Simulation summary

When BeNi₄B₄ (space group No. 15) is calculated with r²SCAN, the bulk elastic modulus is 249 GPa.

When tin disulfide (space group No. 194) is calculated with r2SCAN+rVV10, the V/N is 25.8 Å³/atom.

Experimentally, W0.5Mo0.5Se2 (monolayer, P63/mmc) has an optical gap of 1.65 eV (monolayer, 12 K, photoluminescence). We ran r²SCAN on ordered W₀.₅Mo₀.₅Se₂ (space group No. 187) and found that its calculated band gap is 1.16 eV.

We ran r2SCAN+rVV10 on thiophosphoryl fluoride (space group No. 164) and found that its magnetic moment per atom is 0.00 μB per atom.

When SrMgAsH (space group P3m1) is calculated with r²SCAN, the magnetic moment per atom is 0.00 μB per atom.

Measurements on V2O5 (Pmmn) find a cohesive energy of 5.56 eV per atom. Measurements on V2O5 (shcherbinaite, Pmmn) find a density of 3.36 g/cm³ (synthetic). When vanadium pentoxide (space group No. 15) is calculated with r2SCAN+rVV10, the ρ is 4.26 g/cm³, the energy relative to the most stable decomposition products is 30 meV atom⁻¹ and the cohesive energy is 5.92 eV per atom.

We ran r²SCAN on ZnSrPH (space group No. 156) and found that its V/N is 17.4 Å³/atom.

When BiPb₂I (space group No. 141) (spin-restricted) is calculated with r2SCAN+rVV10, the formation energy is -0.21 eV per atom.